Calculated properties

compound, space group, system, theory, remark, result, experiment
aluminum tantalum niobium sulfide Al2TaNbS8, C2, -1.5% (001) biaxial strain, PBEsol, -, strain energy 1.679 meV atom⁻¹; average in-plane stress (tensile positive) -0.634 GPa, -
thallium aluminum selenide TlAlSe2, I4/mcm, +2.25% (100) biaxial strain, LDA, -, strain energy 6.038 meV atom⁻¹; average in-plane stress (tensile positive) 1.779 GPa, -
Cr2PBr2I, Pmm2, "[100], [001] shear strain component = +3%", rev-vdW-DF2, -, DOS within ~0.2 eV of E_F 0.318 states/eV per atom; spin polarization ratio near the Fermi energy 99.93 %; largest on-site spin moment 3.211 Bohr magnetons; strain energy 0.596 meV atom⁻¹; shear stress 0.259 GPa, -
Zr2CO, R-3m, at 7.5 GPa, PBEsol, -, a-axis lattice constant 3.227 Å; length of lattice vector c 15.92 Å; crystallographic density D_x 7.304 g/cm^3; mean nearest-neighbour distance 2.264 Å; average C-site bond length (6 nearest neighbors) 2.240 Å, -
niobium aluminum carbide Nb3AlC2, P6_3/mmc, +2% (0001) biaxial strain, r2SCAN, -, a-axis lattice constant 3.178 Å; length of lattice vector c 18.91 Å; crystallographic density D_x 6.619 g/cm^3; mean nearest-neighbour distance 2.318 Å; smallest first-neighbour distance of carbon 2.194 Å; first-shell C bond distance (max.) 2.256 Å, -
Ag3As, P63/mmc, -, PBEsol, -, bulk modulus K 96 GPa, -
Ba2TiSiO6, Fm-3m, -, MACE-MPA-0+D3(BJ) (machine-learned potential), -, heat of formation -3.08 eV atom⁻¹, -
TaNb3C4, R-3m, on the lattice of TaNb3N4, PBEsol, -, DOS within ~0.2 eV of E_F 0.341 states/eV per atom, -
lead bismuth tantalum oxide Pb2BiTaO6, Pmm2, -, LAK, doubtful: it includes the strain energy of another functional's geometry, heat of formation -2.00 eV atom⁻¹, -
tungsten molybdenum oxide WMoO4, P-6m2, -, rev-vdW-DF2, -, conduction-band effective mass 0.65 m_e, -
β-gallium nitride, -, -, PBE, -, heat of formation -0.46 eV atom⁻¹, GaN (P63mc): formation enthalpy -100 kJ/mol
WMoIr2Co4 intermetallic, Amm2, "[001], [100] shear strain component = +2.4%", PBEsol, -, DOS within ~0.2 eV of E_F 0.793 states/eV per atom; spin polarization ratio near the Fermi energy 7.93 %; largest on-site spin moment 0.530 Bohr magnetons; strain energy 2.903 meV atom⁻¹; shear stress 3.138 GPa, -
potassium tantalum niobium oxide K2TaNbO6, P4/mmm, "[100], [001] shear strain component = +2.4%", PET-OMat-S (machine-learned potential), -, strain energy 2.190 meV atom⁻¹; shear stress 2.212 GPa, -
TiSiCO6, P2, -, SevenNet-0+D3(BJ) (machine-learned potential), -, V/N 13.5 Å³/atom, -
B1 aluminum nitride, -, -, r2SCAN+D3(BJ), -, relative energy vs. the wurtzite polymorph 152.1 meV atom⁻¹, -
PrN, Fm-3m, "+1% biaxial strain in the (001) plane, other dimensions held", LDA, -, net spin moment 0.89 μB per atom, -